Simulation summary

WC run on RuGeS [Pmn21, #31], (100) facet, 7.4 Å slab finished: conduction band minimum below the vacuum level = 4.53 eV
GGA-PBEsol run on MgCd2S3 [Pmn21, #31], (100) facet, 4.1 Å slab finished: conduction band minimum below the vacuum level = 3.70 eV
PET-MAD-S 1.6 (machine-learned potential) run on TiTaGe2Si2 [C2] finished: G_Hill = 109.1 GPa, Hill-averaged Young's modulus = 261.2 GPa, ν (Hill average) = 0.197, aggregate compressional wave velocity VP = 6.026 km s⁻¹, polycrystalline transverse sound velocity = 3.702 km s⁻¹, θD from the mean sound velocity = 493.7 K
GGA-PBE run on CoCuSi4 [R-3m, #166], silver substitutional on copper, substituted fraction x = 1/4 finished: N(E) within ~0.4 eV of EF = 0.291 states/eV per atom
GGA-PBE run on CsCl (cesium chloride), (110) slab, slab thickness of about 14 Å finished: ionization energy = 5.34 eV
GGA-PBEsol run on WMoC [P3m1, #156] finished: bulk modulus = 313 GPa
GGA-PBE run on TiNiSi4 [R-3m, #166], (11-20) facet, 7.3 Å slab finished: computed bandgap energy = 0.00 eV
LAK run on Al2NP [P3m1, #156], (11-20) facet, 6.9 Å slab finished: conduction band minimum below the vacuum level = 3.38 eV
r²SCAN run on SnSi5C6 [P3m1], neutral Si vacancy (site 2 of 5), 48-atom cell, from the pure elements finished: ΔEf = 6.99 eV
SevenNet-0 (machine-learned potential) run on Li4MgHg2Ge [R3m, #160], neutral lithium monovacancy (next to 3 Ge, 4 Hg, 4 Li and 3 Mg), pure-element reservoirs, 32-atom supercell finished: ΔEf = 0.56 eV
PW91 run on Cu4Al3 [C2/m] finished: N(E) within ~0.2 eV of EF = 0.253 states/eV per atom
GGA-PBEsol run on Hf2NbTa2C5 [Imm2, #44] finished: E_f = -0.81 eV/atom
rev-vdW-DF2 run on rhombohedral antimony triselenide, nanosheet, N = 3 layers finished: ionization energy = 5.29 eV [experimental value: Sb2Se3 (orthorhombic, Pbnm setting, Pnma): ionisation energy = 5.13 eV ((100) face, XPS valence band edge and secondary electron cut-off)]
PBE+D3(BJ) run on GeSiO4 [Cmmm], (100) surface, 6.1 Å film finished: conduction band minimum below the vacuum level = 4.92 eV
GGA-PBEsol run on greenockite (cadmium sulphide), gold substitutional on cadmium, substituted fraction x = 1/18 (remark: doubtful) finished: ΔE_sub = 2.41 eV
GGA-PBEsol run on Mg2ZnHgSTe3 [Pmm2, #25] finished: crystal density = 5.165 g/cm³, nearest-neighbor distance averaged over all atoms = 2.583 angstrom, unit-cell edge length a = 4.344 angstrom, b = 8.882 angstrom, lattice parameter c = 6.078 angstrom, Hg–neighbour distance averaged over the 4 closest atoms = 2.796 angstrom
GGA-PBEsol run on Zn2SeS [Pmn21] finished: unit-cell edge length a = 3.875 angstrom, b = 6.721 angstrom, lattice parameter c = 6.361 angstrom, crystal density = 4.847 g/cm³, nearest-neighbor distance averaged over all atoms = 2.347 angstrom, shortest interatomic distance = 2.317 angstrom
SevenNet-0+D3(BJ) (machine-learned potential) run on MgZnO2 [I41/amd, #141] finished: E_f = -2.14 eV/atom
GGA-PBEsol run on GaP (gallium phosphide) [P3m1, #156], germanium substitutional on gallium, substituted fraction x = 1/18 (remark: doubtful) finished: ΔE_sub = 1.43 eV
PBEsol0 run on zinc-blende mercury selenide [F-43m, #216] finished: computed bandgap energy = 0.82 eV [experimental value: band gap = 0.0 eV (zero-gap material)]
WC run on α-Na2MgPb, (10-10) facet, 17.8 Å slab finished: workfunction = 3.34 eV
SCAN run on ZrCl4 (zirconium tetrachloride) [P-1, #2], iodine substitutional on chlorine (2-fold site), substituted fraction x = 1/24 finished: computed widest gap in the density of states around EF = 3.192 eV, computed gap between the highest occupied and lowest unoccupied levels = 3.192 eV
GGA-PBEsol run on Pb3ZrTi2O9 [P4mm, #99], bismuth substitutional on lead (site 1 of 3), substituted fraction x = 1/6 (remark: doubtful) finished: total spin moment per cell = 0.156 μ_B, largest on-site spin moment = 0.088 μ_B
GGA-PBE run on KNaLa2Ti4O12 [Imm2, #44] (remark: doubtful) finished: hole effective mass mh* harmonically averaged over directions = 1.277 mₑ